Computed values

At the HSE06 level, cristobalite-type boron phosphate shows a magnetization M of 0.0 Bohr magnetons per atom. In experiments on PbTe (Fm-3m), the volume is 33.60 Å³/atom (diffraction). According to r2SCAN+rVV10, rocksalt lead telluride has a V/N of 34 Å³ per atom. According to PBE, rubidium lithium molybdate (RbLiMoO₄) (No. 173) has a density of 3.15 g/cc, an energy relative to competing phases of 7 meV atom⁻¹ and an atomization energy per atom of 5.21 eV atom⁻¹. At the r²SCAN level, VTcB₂ (No. 74) shows a ΔHf of -0.7 eV atom⁻¹. According to r2SCAN+U, potassium vanadium trifluoride (KVF₃) (No. 140) has a density of 3.47 g/cc and an energy relative to competing phases of -22 meV atom⁻¹. At the r²SCAN level, 1T-Li₂MnO₂ shows a density of 3.69 g/cc, an energy relative to competing phases of 38 meV atom⁻¹ and an atomization energy per atom of 4.34 eV atom⁻¹. At the HSE06 level, RbPt₂S₃ (No. 166) shows a theoretical min. direct gap of 2.17 eV. At the HSE06 level, titanium nitride fluoride (TiNF) (No. 74) shows a V/N of 13 Å³ per atom.